Formula  Symmetry  System  Theory  Remark  Result  expt.
HI (hydrogen iodide)  Cmc2_1  at 1 GPa  HSE06+D3  -  frequency of the lowest Γ-point optical mode (negative values denote imaginary frequencies) 40.90 1/cm  -
Ta4Ga2CN  P-3m1  -  TPSS  -  density of states N(E) averaged over approximately EF ± 0.2 eV 0.320 states/eV per atom  -
CdSnGeO4  Pmc2_1  -  r²SCAN+rVV10  -  conduction-band effective mass 1.27 mₑ  -
LiTaRuGe  F-43m  keeping the LiTaRuSi lattice  HSE06 hybrid DFT  -  calculated bandgap energy 1.27 eV  -
Ca4CuZn  P4/mmm  keeping the Ca4AuZn lattice  optB88-vdW  -  calculated bandgap energy 0.00 eV  -
RbKSe5  Cm  -  PET-OMat-S (machine-learned potential)  -  formation enthalpy -0.60 eV/atom  -
CsRbSbF5  Amm2  -  DFT (PBEsol)  -  average high-frequency dielectric constant 2.465; polarization-averaged long-wavelength refractive index 1.570  -
Ga3AlPAs3  Pmm2  ε_biax = +1.5% in the (001) plane  r2SCAN meta-GGA  -  E(ε) − E(0) 3.893 meV per atom; avg. in-plane stress (+ = tension) 1.843 GPa  -
ordered LaP0.5Sb0.5  P4/mmm  -  HSE06 hybrid DFT  -  density of states N(E) averaged over approximately EF ± 0.2 eV 0.050 states/eV per atom  -
C2INO  P-1  -  HSE06+D3  -  frequency of the lowest Γ-point optical mode (negative values denote imaginary frequencies) 27.33 1/cm  -
La2WN4  Fddd  -  r2SCAN meta-GGA  -  mh* (harmonic average over directions) 1.336 mₑ  -
ordered Ga0.5Al0.5N  Cm  -  r2SCAN meta-GGA  -  calculated minimum direct band gap 3.475 eV  -
Rb (elemental rubidium)  Fddd  -  WC  -  density of states N(E) averaged over approximately EF ± 0.2 eV 0.896 states/eV per atom; avg. Fermi velocity vF 6.257 10⁵ m/s  -
Mn6Zn2CN  Fm-3m  -  DFT-LDA  -  density of states N(E) averaged over approximately EF ± 0.4 eV 1.124 states/eV per atom; near-EF spin polarization 0.65 %; maximum local spin moment 1.146 μ_B  -
In2Ga2PSbAsN  Pm  -  B3LYP+SOC  -  atomic volume 23.8 A^3/atom  -
AuPd2In  P4/mmm  -  OFR2  -  formation enthalpy -0.45 eV/atom  -
GaTlF6  R-3  -  DFT (PBEsol)  -  low-frequency dielectric constant 7.9  -
CsPbGaCl6  P312  -  r2SCAN meta-GGA  -  calculated minimum direct band gap 3.998 eV  -
Sc2MgO4  R3m  -  MACE-MPA-0 (machine-learned potential)  -  atomic volume 12.5 A^3/atom  -
TaWAl2  Pm  -  OFR2  -  density of states N(E) averaged over approximately EF ± 0.2 eV 0.387 states/eV per atom; avg. Fermi velocity vF 5.328 10⁵ m/s  -
GeSi4C  Cm  -  PET-OMAD-S (machine-learned potential)  -  atomic volume 16.9 A^3/atom  -
NaAgLiSb  P6_3mc  ε_biax = +1% in the (0001) plane  DFT (PBEsol)  -  E(ε) − E(0) 1.199 meV per atom; avg. in-plane stress (+ = tension) 0.882 GPa  -
Ni2In  Fd-3m  -  PBEsol+SOC  -  density of states N(E) averaged over approximately EF ± 0.2 eV 1.301 states/eV per atom  -
ScPt8  I4/mmm  -  DFT (PBEsol)  -  atomic volume 15.2 A^3/atom  -
SiC (carborundum)  Pnnm  -  r2SCAN meta-GGA  without LO-TO splitting  highest Γ-point phonon frequency 912 1/cm  SiC (3C (zinc blende), F-43m): highest zone-centre phonon = 797.5 cm⁻¹ (292 K, FTIR reflectance)
La2Al2Te  R-3m  -  r2SCAN meta-GGA  -  crystal density 5.235 g cm⁻³; mean NN distance 2.999 angstrom; lattice parameter along the a axis 4.455 angstrom; unit cell dimension c 25.43 angstrom; avg. NN distance at the Te site (6 neighbors) 3.275 angstrom  -
B1 yttrium(III) nitride  -  uniaxially strained by +3% along [001], zero transverse strain  GW (G₀W₀@HSE06)  -  calculated minimum direct band gap 1.669 eV  unstrained YN (Fm-3m): smallest direct gap = 1.45 eV (powder, optical absorption edge)
YAgSe2  P2/m  -  PET-OMat-S (machine-learned potential)  -  formation enthalpy -1.23 eV/atom  -
VFe3O6  R3  -  BEEF-vdW  not the ground state  formation enthalpy -1.54 eV/atom  -
Ca6Al2O  C2/m  -  DFT (PBEsol)  without LO-TO splitting  highest Γ-point phonon frequency 358 1/cm  -
Rb2BeO2  Ibam  -  BEEF-vdW  without LO-TO splitting  highest Γ-point phonon frequency 741 1/cm  -
AgGaSSe  R3m  -  r²SCAN+D4  -  atomic volume 23.7 A^3/atom  -